Calculated properties

Q: What does PET-OMAD-S (machine-learned potential) give for MgCdSSe [R3m, No. 160]?
A: The average volume per atom is 25 A^3/atom.

Task: estimate the HSE12s result for Mo3Co [Pm-3n, No. 223] (remark: doubtful).
Answer: average volume per atom 15 A^3/atom

Task: estimate the r²SCAN+rVV10 result for ilmenite-type MnSnO3 (remark: not the ground state).
Answer: average volume per atom 12 A^3/atom
Experimentally, MnSnO3 (R-3) has a volume of 12.02 Å³/atom (diffraction).

Task: estimate the r²SCAN result for SnGe5Si2 [Cmm2, No. 35].
Answer: average volume per atom 23 A^3/atom

Task: estimate the r²SCAN+D3(BJ)-ATM result for In3Ga2As4Sb [R3m, No. 160].
Answer: average volume per atom 27 A^3/atom

Q: What does LDA give for orthorhombic PtSi [Pnma] (-1.5% biaxial strain in the (100) plane)?
A: The average volume per atom is 15 A^3/atom.
As measured, unstrained PtSi (Pnma) has a volume of 14.79 Å³/atom (diffraction).

Q: What does r²SCAN give for CdZnGe2Bi4 [I-4, No. 82] (-1.5% biaxial strain parallel to (001))?
A: The average volume per atom is 33 A^3/atom.

Task: estimate the r²SCAN+rVV10 result for Ti2MoTe6 [C2/m, No. 12].
Answer: average volume per atom 27 A^3/atom